PBE predicts that Li₂MnV₃O₈ (lithium manganese vanadium oxide) in R3m (pressure: 2 GPa) has a largest single-site spin moment (m_max) of 4.114 μB. PBE predicts that YbZnS₂ (ytterbium zinc sulfide) in R3̄m (pressure: 4 GPa) has an electron band mass of 0.32 m₀. PBEsol gives NaSr2SiI in P4mm (+2% uniaxial strain along [001]) an elastic strain energy of 1.079 meV per atom and a uniaxial stress (tension positive) of 0.463 GPa. PET-MAD-S 1.6+D3(BJ) (machine-learned potential) predicts that SnSiC2 in P3m1 has a wavenumber of the lowest-lying optical phonon at the Brillouin zone centre (negative if imaginary) of 69.69 cm⁻¹. PBEsol predicts that KNbO3 in Pm-3m (-2.4% uniaxial strain along [111]) (remark: doubtful) has a direction-averaged hole mass mh (harmonic mean) of 1.496 m₀. vdW-DF-cx predicts that ZrMo₂O₈ (zirconium molybdenum oxide) in C2/c (biaxially strained by +1.5% in the (010) plane) has a mean atomic volume of 13 A^3/atom. As measured, unstrained ZrMo2O8 (C2/c) has a volume of 13.00 Å³/atom (diffraction). PBEsol gives rock-salt NZr a C44 of 124.0 GPa. Experimentally, it has a C44 of 138 GPa (rock salt). HSE06@PBE predicts that a freestanding sheet of SnPtS₄ (tin platinum sulfide) (strained +3.6% along both in-plane axes) has a calculated lowest direct bandgap of 2.566 eV.